DFT results

Compound; Space group; System; Functional; Remark; Result; experimental value
cubic Ag7Sn; Fm-3m; neutral Ag_i, 32-atom supercell, Sn-rich conditions; PBEsol; -; formation energy 3.33 eV; -
triclinic BaBiSe3; P-1; neutral Ba_i, 30-atom supercell; r2SCAN; -; maximum atomic displacement in the host lattice 1.447 Å; -
tetragonal Sr2Sb2Te; I4/mmm; (101) facet, 4.2 Å thick; PBEsol; -; ionization energy 3.25 eV; -
trigonal CsSnSbBr6; P312; (11-20) facet, 11.2 Å thick; r2SCAN; -; electron affinity (EA) 3.95 eV; -
monoclinic Sr2InTaO6; C2/m; Se_O (3-fold site), on 1 of 24 sublattice sites; GW (G₀W₀@r2SCAN); -; "calculated largest Eg near the Fermi energy 4.979 eV; calculated energy separation between the highest filled and lowest empty states 4.979 eV"; undoped Sr2InTaO6 (P21/c): band gap 3.84 eV (powder, diffuse reflectance)
orthorhombic Rh3Zn2Al; Cmmm; neutral Vac_Al, 36-atom supercell; r2SCAN; -; near-Fermi-level density of states (DOS, window half-width ≈ 0.4 eV) 0.560 states/eV per atom; -
Pb2HgS2I2; C2/m; -; HSE06; -; ΔEf -0.59 eV atom⁻¹; -
Mo3CrC4; Imm2; (100) surface, 7.1 Å film; BLYP; doubtful: it includes the strain energy of another functional's geometry; surface energy γ 2.75 J/m²; -